Computed values

Nb2BiLaO8 (C2) / r2SCAN+rVV10 / volume 13.2 Å³/atom
LaY2IrI3 (P21/m) / r2SCAN+rVV10 / volume 33.0 Å³/atom
Hf2Zr3Ir3N (P4/mmm) / r²SCAN / energy of formation -1.07 eV/atom
InYO3 (R3c) / r²SCAN / energy of formation -2.81 eV/atom
Cd3AsSeCl (Cm) / r²SCAN / net moment 0.00 μB/atom
MgAc2Te7 (Cmmm) / r2SCAN+rVV10, from the optical spectrum / plasma energy of the free electrons 5.19 eV
cubic WNa2O4 / r2SCAN+rVV10 / volume 13.2 Å³/atom; vs measured: volume = 13.59 Å³/atom (298 K, diffraction)
CaCu5-type Pt5Sr / linear response in PBEsol / electron-phonon coupling λ 0.29
SrPoF4 (I4/mcm) / r²SCAN / energy of formation -2.96 eV/atom
BeNa2K2P2 (R-3m) / r2SCAN+rVV10 / density 1.70 g/cm³ / cohesive energy 2.62 eV/atom
Mg9Se8Br2 (R-3m) / DD-RSH-CAM with spin-orbit coupling / calculated excess of the least direct gap over the band gap by DD-RSH-CAM 0.73 eV
γ-SnF2 (P41212) / r2SCAN+rVV10 / calculated Kane energy of the transition across the least direct gap 2.70 eV
Rh2Si (Pnma) / r²SCAN / energy of formation -0.75 eV/atom
RuZr6Sb2 (P-62m) / PBEsol / phonon-limited resistivity at 300 K along the best direction 55.61 μΩ cm / ratio of the highest to the lowest resistivity by direction 2.86 / phonon-limited resistivity at 77 K by Ziman's formula 17.77 μΩ cm / rise of the phonon-limited resistivity with temperature at 300 K 0.35 % per K / Drude lifetime of the electrons at 300 K 5.3 fs / plasma energy in PBEsol 3.07 eV
LaNiAl4 (Cmcm) / r²SCAN / phonon-limited resistivity at 300 K 24.4 μΩ cm
ZnNa2Br4 (Pc) / r2SCAN+rVV10 / energy of formation -1.40 eV/atom